With PBE+D3, we obtain for GdB6 [Pm-3m] a spin moment of Gd of 6.78 μB. Measurements on it find an ordered moment of 6.9 μB (for Gd, by neutron diffraction). Calculations on C-type gadolinium sesquioxide with r²SCAN+D3 yield a spin moment of Gd of 6.86 μB. With r²SCAN+D4, we obtain for GdC2 [I4/mmm] a spin moment of Gd of 6.93 μB. With revPBE+D3, we obtain for K3GdF6 [P21/c] a spin moment of Gd of 6.79 μB. With vdW-DF3-opt2, we obtain for GdRh2Si2 [I4/mmm] a spin moment of Gd of 7.00 μB. With revPBE+D3, we obtain for GdRh2 [Fd-3m] a spin moment of Gd of 6.98 μB. Calculations on GdPt2 [Fd-3m] with GGA-PBEsol yield a spin moment of Gd of 6.93 μB. Calculations on GdIr<sub>2</sub> [Fd-3m] with PBE0 yield a spin moment of Gd of 7.13 μB. With LAK, we obtain for Gd<sub>4</sub>GaSbS<sub>9</sub> [Aea2] a spin moment of Gd of 7.00 μB. With HSE06 hybrid DFT, we obtain for GdPd [Cmcm] a spin moment of Gd of 7.11 μB. With B3LYP, we obtain for C15 GdAl<sub>2</sub> a spin moment of Gd of 7.22 μB. Calculations on GdRh [Pm-3m] with vdW-DF-cx yield a spin moment of Gd of 6.95 μB and a spin moment of Rh of 0.06 μB.